DFT results

| formula | space group | system | lab value | functional | result |
|---|---|---|---|---|---|
| Cu₂Hf | P6/mmm | (0001) biaxial strain, ε∥ = +2.25%, ε⊥ = 0 | - | r²SCAN | N(E) within ~0.2 eV of EF 0.473 states/eV per atom; mean magnitude of the group velocity on the Fermi surface 4.576 10⁵ m/s; half-trace of the in-plane stress tensor (compression negative) 7.316 GPa |
| full-Heusler AlCo₂Fe | - | -1% isotropic strain within the (001) plane | CoFe0.5Al0.5 (Pm-3m): ordered moment 2.68 μB (film, 10 nm, for Fe, 300 K, XMCD sum rules) | HISS | N(E) within ~0.2 eV of EF 0.412 states/eV per atom; DOS spin polarization near EF -42.11 %; maximum site-projected spin moment 3.266 μB; total energy per atom referenced to zero strain 9.571 meV/atom; half-trace of the in-plane stress tensor (compression negative) -3.585 GPa |
| AuCuCoSn | P3m1 | at 15 GPa | - | DFT-LDA | N(E) within ~0.2 eV of EF 0.576 states/eV per atom; mean magnitude of the group velocity on the Fermi surface 3.846 10⁵ m/s |
| OScTi | P4/nmm | - | - | BLYP | N(E) within ~0.2 eV of EF 0.849 states/eV per atom |
| A15 V3Ga | Pm-3n | -1.5% biaxial strain in the (001) plane | - | GGA-PBEsol | N(E) within ~0.2 eV of EF 1.657 states/eV per atom; half-trace of the in-plane stress tensor (compression negative) -2.509 GPa |
| 3R-niobium disulphide | - | sheared by +0.75% between the [112̄0] and [11̄00] axes | - | rVV10 | N(E) within ~0.2 eV of EF 0.993 states/eV per atom; mean magnitude of the group velocity on the Fermi surface 2.067 10⁵ m/s; total energy per atom referenced to zero strain 0.184 meV/atom; shear stress component 0.394 GPa |
| SrNi2Cu3 | P6/mmm | on the lattice of SrNi2Zn3 | - | WC | N(E) within ~0.2 eV of EF 0.682 states/eV per atom; maximum site-projected spin moment 0.000 μB |
| HfNi | Cmcm | on the lattice of HfPd | - | r2SCAN+rVV10 | N(E) within ~0.2 eV of EF 0.649 states/eV per atom; mean magnitude of the group velocity on the Fermi surface 3.173 10⁵ m/s |
| BaPtAu4 | Cmmm | at 2 GPa | - | HISS | N(E) within ~0.2 eV of EF 0.247 states/eV per atom |
| Ir2ZnAl | Fm-3m | - | - | HSEsol | N(E) within ~0.2 eV of EF 0.177 states/eV per atom; mean magnitude of the group velocity on the Fermi surface 13.36 10⁵ m/s |
| InLaY₂ | P4/mmm | - | - | rev-vdW-DF2 | N(E) within ~0.2 eV of EF 1.003 states/eV per atom; mean magnitude of the group velocity on the Fermi surface 2.908 10⁵ m/s |
| InIr₂Sc | Fm3̄m | - | - | GGA-PBEsol | N(E) within ~0.2 eV of EF 0.194 states/eV per atom; mean magnitude of the group velocity on the Fermi surface 4.276 10⁵ m/s; second-order elastic constant C44 117.4 GPa; Poisson's ratio (Voigt–Reuss–Hill average) 0.340; longitudinal wave speed cL in a polycrystal 4.570 km/s; transverse wave speed cT in a polycrystalline solid 2.251 km/s |
| ScW₅ | Cmmm | - | - | GGA-PBEsol | N(E) within ~0.2 eV of EF 0.626 states/eV per atom; VRH shear modulus G 102.5 GPa; VRH-averaged elastic modulus E 270.6 GPa; orientationally averaged unscreened plasma frequency 5.317 eV; orientation-averaged ρλ product 10.38 10⁻¹⁶ Ω m²; Poisson's ratio (Voigt–Reuss–Hill average) 0.320 |
| IrRhSe₆Sr | P312 | - | - | HSE | N(E) within ~0.2 eV of EF 0.297 states/eV per atom; second-order elastic constant C11 125.9 GPa; second-order elastic constant C12 73.85 GPa; second-order elastic constant C13 55.91 GPa; second-order elastic constant C33 109.7 GPa; second-order elastic constant C44 -2.11 GPa |
| B₂FeLa₂NiRh₄ | I4/mmm | - | - | GGA-PBEsol | N(E) within ~0.2 eV of EF 0.521 states/eV per atom; DOS spin polarization near EF -82.35 %; VRH shear modulus G 63.74 GPa; VRH-averaged elastic modulus E 170.0 GPa; second-order elastic constant C11 255.7 GPa; second-order elastic constant C12 153.5 GPa |
| Ru₃W | Pm3̄m | - | - | GGA-PBEsol | N(E) within ~0.2 eV of EF 0.867 states/eV per atom; mean magnitude of the group velocity on the Fermi surface 5.044 10⁵ m/s; orientationally averaged unscreened plasma frequency 7.641 eV; orientation-averaged ρλ product 5.500 10⁻¹⁶ Ω m²; ΔE (vs. P63/mmc phase) 40.59 meV/atom |